DFT results

In experiments on PdSi (Pnma), the formation enthalpy is -57.7 kJ/mol (298 K).
Task: estimate the r2SCAN result for tetragonal palladium monosilicide (space group P4/nmm) (remark: doubtful: it includes the strain energy of another functional's geometry).
Answer: formation enthalpy -0.43 eV atom⁻¹

Q: What does vdW-DF-cx give for tetragonal In4AlP2As3 (1 0 0) (space group I-4m2) (t_film = 8.4 Å) (remark: doubtful: it includes the strain energy of another functional's geometry)?
A: The surface energy γ is 0.72 J m-2.

Task: estimate the PBE result for monoclinic AlB3N2AsP (space group Cm) (remark: doubtful: the cell and its end members may not have kept one structure).
Answer: enthalpy of mixing ΔH_mix from the Imm2 end members AlB3N2P2 and AlB3N2As2 3.887 meV per atom

Task: estimate the PBE result for orthorhombic indium(II) sulfide (0 0 1) (space group Pnnm) (t_film = 5.9 Å).
Answer: ionization potential 5.48 eV

In experiments on SnSe2 (P-3m1), the volume is 25.64 Å³/atom (diffraction).
Q: What does PET-OMAD-S (machine-learned potential) give for cubic stannic selenide (space group Fd-3m)?
A: The volume is 26.0 Å³/atom.

Task: estimate the PBE result for a neutral Cu vacancy (4-fold site) in Cu3In2AlO6 (space group C2/m) (36-atom cell, from the pure elements) (remark: doubtful: it includes the strain energy of another functional's geometry).
Answer: ΔEf 0.99 eV

Task: estimate the PBEsol result for a neutral Nb vacancy in D022 NbPd3 (space group I4/mmm) (36-atom cell, Nb-rich).
Answer: ΔEf 3.07 eV

Task: estimate the LDA result for a nanosheet of monoclinic MoSTe (space group Cm) (3 layers thick).
Answer: hole eff. mass (directional harmonic avg.) 1.845 m_0